First-principles data

Crystal; Space group; Case; Theory; Remark; Result; measured
Sr3Cr2O8; R-3m; -; B3LYP; -; volume 14 Å³ per atom; volume = 13.89 Å³/atom (diffraction)
diaspore (AlO(OH)); Pnma; -; LAK; -; formation energy -2.5 eV per atom; formation enthalpy = -1000.6 kJ/mol, or -2.5926 eV/atom (diaspore, 298 K, calorimetry)
orthorhombic calcium metagermanate perovskite; -; -; r2SCAN+rVV10; -; bulk modulus 204 GPa; bulk modulus = 194 GPa (GdFeO3-type perovskite, isothermal, from high-pressure compression)
beta-Ti3Au; -; -; optB86b-vdW; -; magnetic moment 0.0 μB per atom; -
cubic silicon tetraiodide; Pa-3; -; PBE; -; volume 57 Å³ per atom; volume = 42.98 Å³/atom (diffraction)
cesium bismuth bromide perovskite; -; -; optB86b-vdW; -; "lattice constant a 7.910 Å; lattice constant c 9.820 Å"; a = 7.967, c = 9.842 Å (layered vacancy-ordered perovskite, 300 K, powder XRD)
orthorhombic cesium metavanadate; Pbcm; -; vdW-DF-cx; -; volume 19 Å³ per atom; volume = 19.11 Å³/atom (diffraction)
orthorhombic cobalt monoboride; Pnma; -; MS2; -; volume 8 Å³ per atom; volume = 7.86 Å³/atom (diffraction)
spinel CdCr2S4; Fd-3m; -; LDA; in its own antiferromagnetic order; magnetic moment 0.0 μB per atom; saturation moment per atom = 0.8571 μB
monoclinic potassium disilicate; Cc; -; HSEsol; -; "lattice constant a 16.508 Å; lattice constant b 11.190 Å; lattice constant c 9.938 Å; cell angle β 116.67 degrees"; -
half-Heusler MnPtSn; -; -; r2SCAN+D4; -; lattice constant a 6.188 Å; a = 6.25 Å (cubic half-Heusler, 300 K, powder XRD)
Co3Al2Si3O12 garnet; -; -; r2SCAN+D3; D3 may have made this false; formation energy -2.5 eV per atom; -
cubic Nb3Ir; Pm-3n; -; B3LYP; -; magnetic moment 0.0 μB per atom; -
TiCoSn; F-43m; -; HSE06; -; "spin moment of Ti 0.68 μB; spin moment of Co 1.81 μB"; -
L12 ScAl3; Pm-3m; -; PBE+D3; -; "elastic constant C33 197 GPa; elastic constant C44 81.8 GPa; elastic constant C66 81.8 GPa"; -
β-strontium cyanamide; -; -; r2SCANh; -; "lattice constant a 3.971 Å; lattice constant c 15.070 Å"; a = 3.973, c = 15.028 Å (293 K, diffraction)
cubic ceria; -; -; BEEF-vdW; -; bulk modulus 161 GPa; bulk modulus = 230 GPa (fluorite)
sillenite-type Bi12TiO20; -; -; r2SCANh; -; bulk modulus 63 GPa; -
A15 trichromium silicide; -; -; PBE0; -; bulk modulus 98 GPa; -
monoclinic erbium chloride; C2/m; -; revPBE; it relaxed far from the starting structure; volume 45 Å³ per atom; -
hexagonal K3SmGa3B12S12I; P6_322; -; BEEF-vdW; -; "lattice constant a 13.006 Å; lattice constant c 9.424 Å"; a = 12.921, c = 9.318 Å (293 K, diffraction)
gallium nitride; -; r2SCAN-optimized structure; QSGW with the vertex; -; computed least direct gap 3.89 eV; band gap = 3.5 eV (hexagonal, 0 K)
orthorhombic gadolinium orthoferrite; Pnma; -; vdW-DF3-opt2; -; bulk modulus 175 GPa; bulk modulus = 182 GPa (GdFeO3-type perovskite, isothermal, from high-pressure compression)
orthorhombic dicobalt silicide; Pnma; -; OFR2; -; spin moment of Co 0.69 μB; -
V4O7; P-1; -; r2SCANh; -; spin moment of V 1.44 μB; -
Tl2S; R3; on the r2SCAN+rVV10 structure; CAM-B3LYP; -; computed least direct gap 3.79 eV; band gap = 1.12 eV (anti-CdI2-type superstructure, optical absorption)
wurtzite-stannite Cu2CdSiS4; -; -; AM05; -; "lattice constant a 7.560 Å; lattice constant b 6.412 Å; lattice constant c 6.199 Å"; a = 7.6, b = 6.48, c = 6.25 Å (diffraction, on the paper's own axes)
tetragonal thallium monoselenide; -; -; LAK; -; "lattice constant a 8.402 Å; lattice constant c 7.261 Å"; a = 8.04, c = 7.01 Å (TlSe type)
tetragonal lutetium nickel borocarbide; I4/mmm; -; MS2; -; "isotropic shear modulus 85.1 GPa; isotropic Young's modulus 224 GPa; isotropic Poisson's ratio 0.318; elastic constant C11 298 GPa; elastic constant C12 182 GPa; elastic constant C13 132 GPa"; C11 = 293.9 GPa (77 K, ultrasonic phase method), C12 = 163.4 GPa (77 K, ultrasonic phase method)
trigonal bismuth telluroiodide; P3m1; -; HSE06; -; static dielectric constant 24; -
copper; -; -; RPBE; -; lattice constant a 3.672 Å; a = 3.608 Å (fcc, polycrystal, electrodeposited, 99.8% pure)
monoclinic Ni3Sn4; C2/m; -; vdW-DF-cx; -; bulk modulus 112 GPa; -